compound	symmetry	case	observed	theory	cell volume per atom [A^3/atom]
AlN	P4₂/mnm, tetragonal	-	AlN (P63mc): volume 10.43 Å³/atom (diffraction)	GGA-PBEsol	10.9
TiNbZn6	P4/mmm	-	-	GGA-PBEsol	14.4
Ru₂Pt	I4/mmm, tetragonal	-	-	WC	14.0
In₂O₃	P6₃/mmc, hexagonal	P = 2 GPa	In2O3 (R-3c) at ambient pressure: volume 12.61 Å³/atom (diffraction)	GGA-PBEsol	13.3
Z-phase NbCrN	-	+2% uniaxial deformation along [001]	unstrained NbCrN (P4/nmm): volume 11.36 Å³/atom (diffraction)	optB88-vdW	11.5
Zr2CuSn	P4/mmm	-	-	optPBE-vdW	20.0
Ti₅Ir	Cmmm, orthorhombic	-	-	HSE06 hybrid DFT	16.1
TiWCu	P4/nmm, tetragonal	(110) in-plane biaxial strain of +2.4%	-	EAM (force field)	15.8
Al₃GaP₂As₂	Amm2, orthorhombic	+1.6% uniaxial deformation along [100]	-	PET-OMAD-S (machine-learned potential)	21.7
CsSnFBr2	P21/m	at 6 GPa	-	BEEF-vdW	27.1
Ti₃HfCN₃	I4mm, tetragonal	-	-	r2SCAN+D3(BJ)	10.1
MoTi₈	I4/mmm, tetragonal	-	-	PET-OMat-S (machine-learned potential)	17.1